First-principles data

With MACE-MPA-0 (machine-learned potential), we obtain for rhombohedral Ba3Al3Si2Ge (R32) a K0 of 42 GPa. Experiment gives ZnO (Fm-3m) a bulk modulus of 194 GPa (powder, 300 K, high-pressure X-ray diffraction). Calculations on B1 ZnO with DFT (PBEsol) yield a K0 of 187 GPa.